Simulation summary

Y2Ga2AlBAs6 [C2] was studied in GGA-PBEsol, where its volume equals 24 Å³ per atom.

Be2SnZn2Se5 [Imm2] was studied in HSE06 hybrid DFT, where its volume equals 22 Å³ per atom.

Bi$_4$PtPd$_3$La$_4$ [P$\bar{4}$3m, #215] was studied in PET-OMat-S (machine-learned potential), where its volume equals 28 Å³ per atom.

Within SevenNet-0 (machine-learned potential), Ag$_2$LaGeSi [I4mm, #107] (biaxially strained by +1.2% in the (001) plane) is found to have a volume of 21 Å³ per atom.

PbHf$_4$GeAs$_6$ [I$\bar{4}$2m, #121] was studied in HISS, where its volume equals 19 Å³ per atom.

Within PET-MAD-S 1.6+D3(BJ) (machine-learned potential), Sn$_3$N$_4$ [Pnma, #62] is found to have a volume of 13 Å³ per atom.

Within GGA-PBEsol, Ruddlesden–Popper Sr3Ti2O7 [I4/mmm] (+1.6% biaxial strain in the (001) plane) is found to have a volume of 13 Å³ per atom. Measurements on unstrained Sr3Ti2O7 (I4/mmm) find a volume of 12.92 Å³/atom (diffraction).

IrLiRb$_2$Br$_6$ [P$\bar{3}$m1, #164] (biaxially strained by -1.2% in the (11$\bar{2}$0) plane) was studied in rev-vdW-DF2, where its volume equals 29 Å³ per atom.

Au3Cu5 [Cmmm] (+2.4% biaxial strain in the (001) plane) was studied in HSE06 hybrid DFT, where its volume equals 14 Å³ per atom.

SnSc$_4$N$_2$Se [P$\bar{6}$m2, #187] was studied in GGA-PBEsol, where its volume equals 16 Å³ per atom.

Within SevenNet-l3i5 (machine-learned potential), ZrWCoSi2 [I-4m2] is found to have a volume of 15 Å³ per atom.

Within GGA-PBEsol, ordered PbZnS$_{1.5}$Te$_{0.5}$ [Pm, #6] is found to have a volume of 26 Å³ per atom.

Within r2SCAN meta-GGA, Ta$_5$Nb [Cmmm, #65] is found to have a volume of 18 Å³ per atom.

HgF2 [Pnma] (+1% uniaxial strain along [100]) was studied in GGA-PBEsol, where its volume equals 13 Å³ per atom. Measurements on unstrained HgF2 (Fm-3m) find a volume of 14.17 Å³/atom (diffraction).

Within OFR2, Sb$_2$GaP$_3$ [R3, #146] is found to have a volume of 25 Å³ per atom.

Within GGA-PBEsol, Sn$_3$C [P$\bar{3}$m1, #164] is found to have a volume of 23 Å³ per atom.

PbHg2S3 [Cc] was studied in HSE06 hybrid DFT (remark: doubtful: it relaxed to a cell whose proportions differ from the given one's by over 8%), where its volume equals 28 Å³ per atom.

Al3AsSb2 [I-4m2] (+1.5% uniaxial strain along [001]) was studied in PBEsol+D3(BJ), where its volume equals 26 Å³ per atom.

Within AM05, MoMgSrBaO$_6$ [F$\bar{4}$3m, #216] is found to have a volume of 13 Å³ per atom.

Within WC, AuRh [I4$_1$/amd, #141] is found to have a volume of 16 Å³ per atom.

TaNi$_6$Sb [Cmmm, #65] was studied in r2SCAN meta-GGA, where its volume equals 12 Å³ per atom.

Within r2SCAN meta-GGA, IrVSi [F$\bar{4}$3m, #216] is found to have a volume of 16 Å³ per atom.

V2Pt3Zn [P4/mmm] (-1.5% uniaxial strain along [001]) was studied in HSE06 hybrid DFT, where its volume equals 14 Å³ per atom.

CaPd2AgZn2 [P-3m1] was studied in HSE03, where its volume equals 19 Å³ per atom.